With r2SCAN, we obtain for SnMgPb2Te4 (R-3m) a volume of 32.1 Å³ per atom. When CaGeO3 (Pnma) is measured, the volume is 10.32 Å³/atom (diffraction). With optB88-vdW, we obtain for cubic CaGeO3 perovskite (Pm-3m) a volume of 10.8 Å³ per atom. With r2SCAN+rVV10, we obtain for YCdAsSe (R3m) a calculated VBM–CBM gap of 1.31 eV. With r2SCAN, we obtain for Ca2RhPt3 (R-3m) a lattice parameter a of 5.386 angstrom, a unit-cell edge length c of 13.14 angstrom, a ρ of 11.60 g/cm3, a mean distance to the closest neighbouring atom of 2.837 angstrom, a minimum first-shell coordination distance d_min of Ca of 3.140 angstrom and a maximum first-shell Ca–neighbour separation r_max of 3.304 angstrom.